{"formula": "beta-pyrochlore CsOs2O6", "xc": "PBE+D3", "magnetic moment [μB per atom]": 0.00}
{"formula": "hexagonal Ni2P", "xc": "RPBE", "magnetic moment [μB per atom]": 0.00}
{"formula": "CdCl2-type CoCl2", "xc": "r2SCAN+U+rVV10", "remark": "in its own antiferromagnetic order", "magnetic moment [μB per atom]": 0.00}
{"formula": "B19 TiPd", "sg": "Pmma", "xc": "BLYP", "magnetic moment [μB per atom]": 0.00}
{"formula": "A15 Ti3Ir", "sg": "Pm-3n", "xc": "PBE+D3", "magnetic moment [μB per atom]": 0.00}
{"formula": "chalcopyrite AgFeSe2", "xc": "PBE+D3", "remark": "in its own antiferromagnetic order", "magnetic moment [μB per atom]": 0.00}
{"formula": "fluorite-type LaH2", "xc": "r2SCAN+D4", "magnetic moment [μB per atom]": 0.00}
{"formula": "CuAs2O4", "sg": "P4_2/mbc", "experiment": "net moment 0.15 μB/atom (at 1.85 K, by SQUID magnetometry, on randomly oriented crystals)", "xc": "vdW-DF2", "remark": "in its own antiferromagnetic order", "magnetic moment [μB per atom]": 0.00}
{"formula": "Pb2MnO4", "sg": "P-42_1c", "xc": "r2SCAN+U", "remark": "in its own antiferromagnetic order", "magnetic moment [μB per atom]": 0.00}
{"formula": "R-phase BiFeO3", "experiment": "BiFeO3 (perovskite): saturation moment per atom 0.01 μB (in a saturating field, 5 K, weak ferromagnetism of canted antiferromagnet, epitaxial film, SQUID magnetometry)", "xc": "r2SCAN+D4", "remark": "in its own antiferromagnetic order", "magnetic moment [μB per atom]": 0.00}
{"formula": "orthorhombic GdMnO3", "xc": "vdW-DF3-opt2", "magnetic moment [μB per atom]": 0.60}
{"formula": "CdI2-type TiCl2", "sg": "P-3m1", "xc": "HSE06+D3", "remark": "it relaxed far from the starting structure; in its own antiferromagnetic order", "magnetic moment [μB per atom]": 0.00}
{"formula": "Sc5Pb3", "sg": "P6_3/mcm", "xc": "BLYP", "magnetic moment [μB per atom]": 0.00}
{"formula": "C14 TiCr2", "xc": "vdW-DF-cx", "magnetic moment [μB per atom]": 0.00}
{"formula": "cubic GaV4Se8", "experiment": "GaV4Se8 (rhombohedral distorted lacunar spinel, R3m): saturation moment per atom 0.06538 μB (1.8 K, SQUID magnetometry)", "xc": "DFT-LDA", "magnetic moment [μB per atom]": 0.00}
{"formula": "cubic Laves phase GdPt2", "experiment": "saturation moment per atom 2.26 μB", "xc": "vdW-DF-cx", "remark": "in its own antiferromagnetic order", "magnetic moment [μB per atom]": 0.00}
{"formula": "marokite (CaMn2O4)", "xc": "PBE0", "remark": "in its own antiferromagnetic order", "magnetic moment [μB per atom]": 0.00}
{"formula": "NiSO4", "sg": "Cmcm", "xc": "r2SCAN+rVV10", "remark": "in its own antiferromagnetic order", "magnetic moment [μB per atom]": 0.00}
{"formula": "lanthanum orthoferrite (LaFeO3)", "experiment": "saturation moment per atom 0.0088 μB (orthorhombic perovskite, single crystal, in a saturating field, weak ferromagnetic moment of canted antiferromagnet)", "xc": "r2SCAN+D4", "remark": "in its own antiferromagnetic order", "magnetic moment [μB per atom]": 0.00}
{"formula": "CuSO4·5H2O", "sg": "P-1", "xc": "revPBE+D3", "magnetic moment [μB per atom]": 0.05}
{"formula": "Cr5B3", "sg": "I4/mcm", "xc": "BEEF-vdW", "magnetic moment [μB per atom]": 0.00}
{"formula": "EuO", "sg": "Fm-3m", "experiment": "saturation moment per atom 3.4 μB (NaCl type, 0 K)", "xc": "revPBE", "magnetic moment [μB per atom]": 3.50}
{"formula": "GdAlO3 perovskite", "xc": "vdW-DF2", "remark": "in its own antiferromagnetic order", "magnetic moment [μB per atom]": 0.00}
{"formula": "C14 YOs2", "sg": "P6_3/mmc", "xc": "vdW-DF-cx", "magnetic moment [μB per atom]": 0.00}
{"formula": "Co3Al2Si3O12", "sg": "Ia-3d", "xc": "PBE+U", "remark": "in its own antiferromagnetic order", "magnetic moment [μB per atom]": 0.00}
{"formula": "C15 LaPt2", "sg": "Fd-3m", "xc": "SCAN", "magnetic moment [μB per atom]": 0.00}
{"formula": "tetragonal Mn2B", "xc": "SCAN", "remark": "in its own antiferromagnetic order", "magnetic moment [μB per atom]": 0.00}
{"formula": "cubic antiperovskite MgNi3C", "xc": "RPBE", "magnetic moment [μB per atom]": 0.00}
{"formula": "NiCr2O4", "sg": "Fd-3m", "experiment": "saturation moment per atom 0.0471 μB (spinel, 4 K)", "xc": "MS2", "magnetic moment [μB per atom]": 0.00}
{"formula": "MnPt", "sg": "P4/mmm", "xc": "MS2", "remark": "in its own antiferromagnetic order", "magnetic moment [μB per atom]": 0.00}
{"formula": "C15 TaCo2", "sg": "Fd-3m", "xc": "revPBE", "magnetic moment [μB per atom]": 0.24}
{"formula": "perovskite YTiO3", "experiment": "saturation moment per atom 0.16 μB (orthorhombic GdFeO3-type perovskite, single crystal, magnetometry)", "xc": "BLYP", "magnetic moment [μB per atom]": 0.20}